First-principles data

compound & space group & system & method & remark & result & measured \\
\hline
InSn & Pm-3m & - & AM05 & - & computed band gap 0.00 eV & InSn (phase not stated): band gap 0 eV (a metal, no gap) \\
La2TaPO8 & Cm & - & MACE-MPA-0 (machine-learned potential) & - & formation energy -3.04 eV per atom & - \\
Pb5Se3Te2 & C2/m & +1% biaxial strain in the (001) plane & GFN1-xTB (tight binding) & - & energy relative to the unstrained cell 2.357 meV/atom; mean in-plane stress, positive in tension 1.369 GPa & - \\
Ni₃CoGe₂Si₂ & Pm, monoclinic & - & SevenNet-l3i5 (machine-learned potential) & - & volume 12.8 Å³ per atom & - \\
tetragonal copper monoiodide & - & - & PBE+D3(BJ) & - & volume 25.1 Å³ per atom & CuI (F-43m): volume 29.08 Å³/atom (diffraction) \\
Sc2InN3 & P-3m1 & +2% biaxial strain in the (10-10) plane & PBEsol & without LO-TO splitting & highest zone-center phonon frequency 611 cm⁻¹ & - \\
MoAsI & R3m & - & LDA & - & density of states within about 0.2 eV of the Fermi level 0.246 states/eV per atom; mean Fermi velocity 3.534 10⁵ m/s & - \\
Cd₃Se₂Te & P3m1, trigonal & +1% biaxial strain in the (0001) plane & MACE-MPA-0+D3(BJ) (machine-learned potential) & - & lowest optical phonon at the zone centre (negative if imaginary) 25.82 cm⁻¹ & - \\
Eu₄OI₆ & P6₃mc, hexagonal & - & PBE+U & - & net magnetic moment 2.54 μB per atom & - \\
Hf₃SSe₅ & - & free-standing 2D crystal & LDA & - & mean distance to the nearest neighbour 2.588 Å; height between the outermost atoms 3.164 Å; lattice constant a 3.658 Å; lattice constant b 18.99 Å; mean distance from the Hf site to its 6 nearest neighbours 2.614 Å & - \\
SnHfS₂Se₂ & P3m1, trigonal & -3% biaxial strain in the (0001) plane & PET-MAD-S 1.6+D3(BJ) (machine-learned potential) & - & energy relative to the unstrained cell 22.20 meV/atom; mean in-plane stress, positive in tension -5.000 GPa & - \\
Ga₂B₂N₃As & Pmm2, orthorhombic & - & rVV10 & - & volume 14.8 Å³ per atom & - \\
ordered ScIn₀.₅Ga₀.₅O₃ & P3̄m1, trigonal & - & LDA & - & volume 11.8 Å³ per atom & - \\
ordered Ge₀.₂₅Si₀.₇₅O₂ & P3, trigonal & +2% biaxial strain in the (10-10) plane & rigid-ion Morse (force field) & - & volume 18.1 Å³ per atom & - \\
NiCoFe₂ & Cmmm, orthorhombic & - & TPSS & - & net magnetic moment 1.83 μB per atom & - \\
GeSc₂Se₂Te₂ & R3m, rhombohedral & +1% biaxial strain in the (0001) plane & r2SCAN & - & density of states within about 0.2 eV of the Fermi level 0.205 states/eV per atom & - \\
SrPbGe₂O₆ & P4/mmm, tetragonal & - & PBE & - & shear modulus (Hill average) 108.5 GPa; Young's modulus (Hill average) 264.6 GPa; elastic constant C11 261.6 GPa; elastic constant C12 104.3 GPa; elastic constant C13 105.2 GPa; elastic constant C33 262.8 GPa & - \\
V₂CrKO₇ & P2/c, monoclinic & - & r2SCAN & - & net magnetic moment 0.27 μB per atom & - \\
Zr₃GeO₈ & I4̄2m, tetragonal & +0.8% biaxial strain in the (001) plane & LDA & - & energy relative to the unstrained cell 2.140 meV/atom; mean in-plane stress, positive in tension 4.094 GPa & - \\
NbBiLi₂S₆ & R3̄, rhombohedral & - & PBEsol & - & formation energy -0.59 eV per atom & - \\
Al₂In₄P₅Sb & Pm, monoclinic & -4.5% uniaxial strain along [001] & PBE+D3(BJ) & - & computed band gap 0.38 eV & - \\
NiCo₃Sb₃As₅ & Pm, monoclinic & - & PBEsol & - & density of states within about 0.4 eV of the Fermi level 0.404 states/eV per atom & - \\
Sc2Ge3Te6 & R3m & -1% biaxial strain in the (0001) plane & rev-vdW-DF2 & - & strain normal to the (0001) plane 1.075 % & - \\
Sn4ZnS5 & I4/mmm & - & MACE-MPA-0 (machine-learned potential) & - & formation energy -0.43 eV per atom & - \\
W₅Ta₅N₁₂ & P321, trigonal & - & r2SCAN+rVV10 & - & density of states within about 0.4 eV of the Fermi level 0.344 states/eV per atom & - \\
SrBrI & P3m1 & - & LDA & - & volume 37.7 Å³ per atom & - \\
Ni₃Pt₃GeSi₂ & P6̄, hexagonal & - & PBE & - & density of states within about 0.2 eV of the Fermi level 0.259 states/eV per atom & - \\
ZnSnSe₂ & - & free-standing 2D crystal & PBEsol & doubtful & electron affinity 3.83 eV & - \\
ordered Na₀.₅Li₀.₅LaSn₂O₆ & Pm, monoclinic & - & PBEsol & - & computed smallest direct gap 2.324 eV & - \\
AlSc₂N₃ & Immm, orthorhombic & - & r2SCAN & - & longest distance from N to its first shell of neighbours 2.255 Å & - \\
ordered GaAs₀.₅Sb₀.₅ & R3m, rhombohedral & on the lattice of In2AsSb & PBE & doubtful & density of states within about 0.2 eV of the Fermi level 0.083 states/eV per atom & - \\
Ru₂Nb & Fd3̄m, cubic & - & PET-OMat-S (machine-learned potential) & - & longitudinal speed of sound in a polycrystal 5.889 km/s; transverse speed of sound in a polycrystal 2.836 km/s; elastic Debye temperature 379.0 K & - \\